DFT results

HfZrSi2O8 [Imm2] by MACE-MPA-0 (machine-learned potential) -> E_form -3.02 eV/atom
TaKRb2O8 [#121] by GGA-PBEsol -> bulk modulus B 32 GPa
TiSc2SiO7 [#8], (010) face, 4.3 Å thick film by GGA-PBEsol -> ionisation energy 5.34 eV
NiRuSi2 [#4], (001) face, 13.7 Å thick film by GGA-PBE (remark: doubtful: it includes the strain energy of another functional's geometry) -> specific surface energy 1.82 J/m²
InCa2 [#62] by GGA-PBEsol -> cell volume per atom 30.9 Å^3/atom; vs measured: volume 32.53 Å³/atom (diffraction)
In3Zr2HfC6 [#6] by MS2 -> density of electronic states g(E) within roughly 0.4 eV on either side of the Fermi level 0.421 states/eV per atom
ordered Ge0.25Si0.75 [#63], B_Si (next to 1 Ge and 3 Si), 1 of 24 replaced by GGA-PBE (remark: doubtful: it includes the strain energy of another functional's geometry) -> energy of substitution 0.91 eV
AlGaInAs3 [#8], (010) face, 8.2 Å thick film by HSE06@PBE -> E_vac − E_CBM 3.71 eV